{"compound": "RbCN", "space_group": "R3m", "system": "keeping the KCN lattice", "method": "LDA", "average electron effective mass [m_0]": 0.78}
{"compound": "GeClBr", "space_group": "C2/m", "system": "at a pressure of 6 GPa", "method": "rev-vdW-DF2", "average electron effective mass [m_0]": 0.39}
{"compound": "alpha-tetrathiafulvalene (C₆H₄S₄)", "method": "r²SCAN+D3(BJ)", "remark": "doubtful", "average electron effective mass [m_0]": 1.30}
{"compound": "Ag3AsO3", "space_group": "R3c", "system": "+1.5% biaxial strain in the (0001) plane, other dimensions held", "method": "LDA", "average electron effective mass [m_0]": 1.18}
{"compound": "InGa₄Sb₅", "space_group": "Cm", "method": "r²SCAN", "remark": "doubtful: the gap is so narrow that the bands may be inverted", "average electron effective mass [m_0]": 0.02}
{"compound": "B7N4P3", "space_group": "I-4m2", "system": "+2% uniaxial strain along [100]", "method": "GFN1-xTB (tight binding)", "average electron effective mass [m_0]": 1.96}
{"compound": "Cu2SrSe2", "space_group": "P-3m1", "method": "r²SCAN", "average electron effective mass [m_0]": 0.13}
{"compound": "zinc-blende CdSe", "space_group": "F-43m", "system": "+2.25% uniaxial strain along [111], other dimensions held", "method": "OFR2", "average electron effective mass [m_0]": 0.07, "lab value": "CdSe (F-43m): electron mass = 0.119 m_e (film, doped, 10.5 nm, 4.2 K, cyclotron resonance)"}
{"compound": "MgV₂O₅", "space_group": "Cmcm", "system": "under uniaxial strain of +2.4% in the [001] direction", "method": "GGA-PBEsol", "remark": "doubtful", "average electron effective mass [m_0]": 2.20}
{"compound": "Ag4InGaB2S8", "space_group": "C2", "method": "AM05", "average electron effective mass [m_0]": 0.19}
{"compound": "Hg₂Cd₆S₇Se", "space_group": "P3m1", "method": "GLLB-SC", "average electron effective mass [m_0]": 0.12}
{"compound": "C8H8I4", "space_group": "P21/c", "method": "r²SCAN+D3(BJ)", "average electron effective mass [m_0]": 1.72}
{"compound": "Cd₄STe₃", "space_group": "P4̄3m", "method": "r²SCAN+D3(BJ)", "average electron effective mass [m_0]": 0.10}
{"compound": "LaYAl₂O₆", "space_group": "Imm2", "system": "[100] axis strained by +1.6%, remaining dimensions unchanged", "method": "GGA-PBEsol", "average electron effective mass [m_0]": 0.78}
{"compound": "C₄H₄TlI₃N₂", "space_group": "P1̄", "system": "at a pressure of 2 GPa", "method": "rVV10", "remark": "doubtful", "average electron effective mass [m_0]": 0.98}
{"compound": "MgCdSi₂As₄", "space_group": "Aem2", "method": "TASK", "remark": "doubtful: the gap is so narrow that the bands may be inverted", "average electron effective mass [m_0]": 0.17}
{"compound": "Na₂CaGe", "space_group": "Fm3̄m", "method": "HSE06", "remark": "doubtful: the gap is so narrow that the bands may be inverted", "average electron effective mass [m_0]": 0.02}
{"compound": "C₁₄H₁₂Ag₂F₆N₄O₄", "space_group": "P1̄", "method": "optPBE-vdW", "remark": "doubtful", "average electron effective mass [m_0]": 4.46}
{"compound": "Ca₃P₂O₈", "space_group": "Cmce", "method": "r²SCAN", "average electron effective mass [m_0]": 0.88}
{"compound": "Li7TaO6", "space_group": "R3", "system": "+0.5% biaxial strain in the (10-10) plane", "method": "GLLB-SC", "remark": "doubtful", "average electron effective mass [m_0]": 3.85}
{"compound": "C10H8I2N2Pt", "space_group": "C2/c", "system": "at 6 GPa", "method": "HSE06+D3(BJ)", "remark": "doubtful", "average electron effective mass [m_0]": 2.32}
{"compound": "Cs₂CuAuCl₂Br₄", "space_group": "I4/mmm", "system": "under uniaxial strain of -1% in the [100] direction", "method": "HSE06", "remark": "doubtful", "average electron effective mass [m_0]": 0.55}
{"compound": "K₂SrPbI₆", "space_group": "Fm3̄m", "method": "HSE06", "average electron effective mass [m_0]": 0.33}
{"compound": "Cd₅Be₂STe₆", "space_group": "Cm", "method": "GGA-PBEsol", "average electron effective mass [m_0]": 0.11}